Calculated properties

With SevenNet-l3i5 (machine-learned potential), we obtain for hcp Li ((11-20) plane strained biaxially by +2.4%) (remark: without LO-TO splitting) a highest-frequency Γ mode without LO–TO splitting of 248 cm⁻¹.
With DFT (PBEsol), we obtain for ordered AlP0.5As0.5 [P-4m2, No. 115] (uniaxial [110] strain of +2%, laterally clamped) (remark: without LO-TO splitting) a highest-frequency Γ mode without LO–TO splitting of 427 cm⁻¹.
With MACE-MPA-0 (machine-learned potential), we obtain for Ba2PbGeO6 [P4/mmm, No. 123] (remark: without LO-TO splitting) a highest-frequency Γ mode without LO–TO splitting of 633 cm⁻¹.
With MACE-MPA-0 (machine-learned potential), we obtain for InAuSb2 [P-4m2, No. 115] (remark: without LO-TO splitting) a highest-frequency Γ mode without LO–TO splitting of 155 cm⁻¹.
Calculations on Ge5C3 [P-43m, No. 215] (uniaxially strained by -1% along [001]) with GFN1-xTB (tight binding) (remark: without LO-TO splitting) yield a highest-frequency Γ mode without LO–TO splitting of 514 cm⁻¹.
With PET-MAD-S 1.6 (machine-learned potential), we obtain for RbHgCl3 [Pm-3m, No. 221] (remark: without LO-TO splitting) a highest-frequency Γ mode without LO–TO splitting of 235 cm⁻¹.
With DFT (PBEsol), we obtain for BaGa5 [P6/mmm, No. 191] (remark: without LO-TO splitting) a highest-frequency Γ mode without LO–TO splitting of 172 cm⁻¹.
Calculations on w-InN ((0001) plane strained biaxially by -2.25%, remaining dimensions unchanged) with DFT (PBEsol) (remark: without LO-TO splitting) yield a highest-frequency Γ mode without LO–TO splitting of 601 cm⁻¹. Measurements on InN (F-43m) find a highest zone-centre phonon of 457 cm⁻¹ (film, Raman scattering).
Calculations on B2 RhAl [Pm-3m, No. 221] with DFT (PBEsol) (remark: without LO-TO splitting) yield a highest-frequency Γ mode without LO–TO splitting of 290 cm⁻¹.
With DFT (PBEsol), we obtain for a sheet of SnSeTe (on the lattice of MoSeTe) (remark: without LO-TO splitting) a highest-frequency Γ mode without LO–TO splitting of 157 cm⁻¹.
Calculations on KHF2 [I4/mcm] (+0.75% uniaxial strain along [100]) with DFT-LDA (remark: without LO-TO splitting) yield a highest-frequency Γ mode without LO–TO splitting of 1752 cm⁻¹. Measurements on unstrained KHF2 (I4/mcm) find a highest zone-centre phonon of 1450 cm⁻¹ (infrared absorption between 90 and 293 K).
Calculations on TaN [P63/mmc, No. 194] ((0001) plane strained biaxially by -1.5%) with PET-OMat-S (machine-learned potential) (remark: without LO-TO splitting) yield a highest-frequency Γ mode without LO–TO splitting of 522 cm⁻¹.
With MEAM (force field), we obtain for B2 CoAl [Pm-3m, No. 221] (remark: without LO-TO splitting) a highest-frequency Γ mode without LO–TO splitting of 301 cm⁻¹.
Calculations on NaCl-type ZnSe with rev-vdW-DF2 (remark: without LO-TO splitting) yield a highest-frequency Γ mode without LO–TO splitting of 28 cm⁻¹. Experiment gives ZnSe (zinc blende, F-43m) a highest zone-centre phonon of 205 cm⁻¹ (powder, 300 K, Raman scattering).
With MACE-MPA-0 (machine-learned potential), we obtain for Ba2ScBiO6 [P4/mmm, No. 123] (remark: without LO-TO splitting) a highest-frequency Γ mode without LO–TO splitting of 567 cm⁻¹.
Calculations on PdAu [R-3m, No. 166] ((0001) plane strained biaxially by +1.6%) with DFT (PBE) (remark: without LO-TO splitting) yield a highest-frequency Γ mode without LO–TO splitting of 188 cm⁻¹.
With PET-OMat-S (machine-learned potential), we obtain for ReMoO6 [P4/mmm, No. 123] (remark: without LO-TO splitting) a highest-frequency Γ mode without LO–TO splitting of 901 cm⁻¹.
Calculations on CuAl3 [C2/m, No. 12] (uniaxially strained by +1.2% along [100]) with MACE-MPA-0 (machine-learned potential) (remark: without LO-TO splitting) yield a highest-frequency Γ mode without LO–TO splitting of 304 cm⁻¹.
Calculations on RbCd2AsS [I-4m2] with DFT (PBE) (remark: without LO-TO splitting) yield a highest-frequency Γ mode without LO–TO splitting of 284 cm⁻¹.
With PET-OMat-S (machine-learned potential), we obtain for NbW [Cmmm, No. 65] (remark: without LO-TO splitting) a highest-frequency Γ mode without LO–TO splitting of 218 cm⁻¹.
Calculations on Ag3Au3Sn2 [Pm] with MACE-MPA-0 (machine-learned potential) (remark: without LO-TO splitting) yield a highest-frequency Γ mode without LO–TO splitting of 123 cm⁻¹.
With DFT (PBE), we obtain for alpha-Zn3P2 [P42/nmc] (remark: without LO-TO splitting) a highest-frequency Γ mode without LO–TO splitting of 342 cm⁻¹. Measurements on it find a highest zone-centre phonon of 363 cm⁻¹ (single crystal, 295 K, polarised Raman scattering).
Calculations on ferroelectric LiNbO3 with DFT (PBEsol) (remark: without LO-TO splitting) yield a highest-frequency Γ mode without LO–TO splitting of 876 cm⁻¹. Experimentally, LiNbO3 (R-3) has a highest zone-centre phonon of 738 cm⁻¹ (powder, Raman scattering).
With Tersoff (force field), we obtain for wurtzite GaN [P63mc, No. 186] (remark: without LO-TO splitting) a highest-frequency Γ mode without LO–TO splitting of 788 cm⁻¹. In experiments on it, the highest zone-centre phonon is 692 cm⁻¹ (300 K, inelastic x-ray scattering).
With PET-OMat-S (machine-learned potential), we obtain for PbGe9 [Imm2, No. 44] (remark: without LO-TO splitting) a highest-frequency Γ mode without LO–TO splitting of 266 cm⁻¹.
With DFT (PBEsol), we obtain for B3AlN2P2 [P3m1, No. 156] (remark: without LO-TO splitting) a highest-frequency Γ mode without LO–TO splitting of 962 cm⁻¹.
With SevenNet-0 (machine-learned potential), we obtain for TaSi3Ge4 [P-43m, No. 215] (remark: without LO-TO splitting) a highest-frequency Γ mode without LO–TO splitting of 327 cm⁻¹.
Calculations on cubic CsO4Cl ((111) plane strained biaxially by +3.6%) with revPBE (remark: without LO-TO splitting) yield a highest-frequency Γ mode without LO–TO splitting of 1004 cm⁻¹.
Calculations on C [Fd-3m] (-2% uniaxial strain along [001]) with DFT (PBE) (remark: without LO-TO splitting) yield a highest-frequency Γ mode without LO–TO splitting of 1323 cm⁻¹. Measurements on unstrained C (diamond, Fd-3m) find a highest zone-centre phonon of 1332 cm⁻¹ (single crystal, T2g, Raman).
Calculations on LiCu2Zn [P4/mmm, No. 123] with SevenNet-l3i5 (machine-learned potential) (remark: without LO-TO splitting) yield a highest-frequency Γ mode without LO–TO splitting of 439 cm⁻¹.
With Stillinger-Weber (force field), we obtain for Zn3SeTe2 [P3m1, No. 156] (remark: without LO-TO splitting) a highest-frequency Γ mode without LO–TO splitting of 310 cm⁻¹.
Calculations on Pb2GeSiO8 [Cmm2, No. 35] (cell parameters taken from Sn2GeSiO8) with DFT (PBEsol) (remark: without LO-TO splitting) yield a highest-frequency Γ mode without LO–TO splitting of 845 cm⁻¹.